First-principles data

r2SCAN gives ilmenite NiTiO3 (space group R-3) (remark: not the ground state) a volume of 10 Å³/atom. Experiment gives it a volume of 10.08 Å³/atom (diffraction). r2SCAN gives Mg4Hf3ZrNi8 (space group I4/mmm) a volume of 15 Å³/atom. HSE06 gives Zr4Au4AlGa3 (space group P-43m) a volume of 20 Å³/atom. r2SCAN gives LaTa2Ru3 (space group P4/mmm) a volume of 18 Å³/atom. PBEsol predicts that Ti3IrRh2 (space group P4/mmm) has a volume of 14 Å³/atom. r2SCAN predicts that ZnAl2SiAs4 (space group I-42m) has a volume of 22 Å³/atom. r2SCAN gives YSc3O6 (space group Pmn21) a volume of 11 Å³/atom. PBEsol predicts that AgAu3Hg4Se3S (space group P1) has a volume of 25 Å³/atom. HSE06 gives K2LiAg3V2O8 (space group P-4) a volume of 15 Å³/atom. r2SCAN gives Mg2CoCu3O6 (space group Pm) a volume of 10 Å³/atom. PBEsol predicts that Y8Co3IrPd2 (space group Pm) has a volume of 21 Å³/atom. HSE06 predicts that galena (PbS) (space group Fm-3m) has a volume of 27 Å³/atom. Measurements on it find a volume of 26.06 Å³/atom (250 K, diffraction). r2SCAN predicts that Sr4Zn2Sb3P (space group Cm) has a volume of 30 Å³/atom. PBEsol predicts that In2TiZnN (space group P4/mmm) has a volume of 17 Å³/atom. PBEsol gives AuInSb (space group F-43m) a volume of 25 Å³/atom. rev-vdW-DF2 predicts that W2Mo2STe7 (space group Cm) has a volume of 25 Å³/atom.